First-principles data

With r2SCAN+rVV10, we obtain for Fe2AsI (space group P-6m2) a density of states within about 0.2 eV of the Fermi level of 1.020 states/eV per atom, a mean Fermi velocity of 2.421 10⁵ m/s, a spin polarisation near the Fermi level of -39.60 % and a largest spin moment on one atom of 2.649 μB.
Calculations on AsCdPZn₂ (space group P4mm, no. 99) with PET-OMat-S (machine-learned potential) yield a volume of 21.7 Å³/atom.
Calculations on GaN₃ScY (space group P3m1, no. 156) (-2.4% (0001) biaxial strain) with revPBE+SOC yield a theoretical band gap of 0.75 eV.
With PBEsol, we obtain for AlLa₂O₆Sc (space group P4/mmm, no. 123) (at a pressure of 2.5 GPa) a lattice constant a of 5.459 Å, a lattice constant c of 3.925 Å, a density of 6.329 g/cm³, a mean distance to the nearest neighbour of 2.056 Å, a shortest distance from Al to its first shell of neighbours of 1.843 Å and a longest distance from Al to its first shell of neighbours of 1.962 Å.
Calculations on AsNb (space group I4₁md, no. 109) with PBE (remark: without LO-TO splitting) yield a highest zone-center phonon frequency of 258 cm-1. As measured, it has a highest zone-centre phonon of 275 cm⁻¹ (body-centred tetragonal, non-centrosymmetric (C4v), single crystal, 300 K, Raman spectroscopy).
With PBE+D3(BJ), we obtain for AlAuSe₂ (space group Pmn2₁, no. 31) (under uniaxial strain of -2.4% in the [100] direction) a longest distance from Se to its first shell of neighbours of 2.614 Å and a mean transverse strain of 1.194 %.
Calculations on half-Heusler TiCoSb (space group F-43m) (+2.4% biaxial strain in the (111) plane, other dimensions held) with PBE yield a lowest optical phonon at the zone centre (negative if imaginary) of 207.7 cm⁻¹, a mean electronic relative permittivity of 21.20 and a long-wavelength refractive index (mean over directions) of 4.604.
With PBE, we obtain for Cd₃O₅Si (space group P4/nmm, no. 129) a formation energy of -1.66 eV/atom.